Calculated properties

Crystal	Space group	Case	Theory	Remark	Result	lab value
AlSc2In2N5	Imm2, no. 44	-	r²SCAN	-	mh* (harmonic average over directions) 0.489 m_0	-
WHfTaC3	Imm2, no. 44	-	HSE06	-	computed bandgap energy 0.00 eV	-
PbSe	P21/m	at 1.5 GPa	PBEsol	-	lattice constant a 5.950 Å; unit-cell parameter b 4.104 Å; c-axis lattice parameter 10.01 Å; density 7.965 g/cm^3; mean nearest-neighbor separation 2.854 Å	PbSe (Fm-3m) at ambient pressure: density = 8.1 g/cm³ (300 K)
Ta2WRh	Fm-3m	-	PET-OMat-S (machine-learned potential)	-	aggregate compressional wave velocity VP 4.637 km/s; transverse acoustic velocity vT in polycrystalline form 2.298 km/s; ΘD (elastic) 300.9 K	-
CdZn4Te5	P3m1, no. 156	-	AM05	doubtful: it includes the strain energy of another functional's geometry	formation energy per atom -0.39 eV atom⁻¹	-
ScBiO4	P2/c, no. 13	-	r²SCAN	-	highest zone-center phonon frequency of the computed cell 673.5 cm^-1	-
LaGa3	Pmmn, no. 59	-	PBEsol	-	bulk modulus B0 71 GPa	-
Al5InAs6	P-31m, no. 162	-3% uniaxial strain along [1-100]	r²SCAN	-	lattice constant a 6.462 Å; c-axis lattice parameter 6.109 Å; density 5.146 g/cm^3; mean nearest-neighbor separation 2.617 Å; min. Al–1NN distance 2.587 Å; largest Al–ligand distance in the first coordination shell 2.722 Å	-
RbH	R3m, no. 160	-	M06-2X	-	computed bandgap energy 5.67 eV	RbH (Fm-3m): optical gap = 4.91 eV (at an unstated temperature, by optical transmission)
In3AlSbPAs2	Cm	-	HISS	-	computed bandgap energy 0.86 eV	-
HfO2	Pmn21, no. 31	+2.25% shear strain between [100] and [010]	LDA	-	E(ε) − E(0) 1.762 meV/atom; shear stress τ 2.325 GPa	-
K2MoOF5	I4mm, no. 107	-	DD-r2SCANH	-	maximum spin magnetic moment on a single atom 0.566 Bohr magnetons	-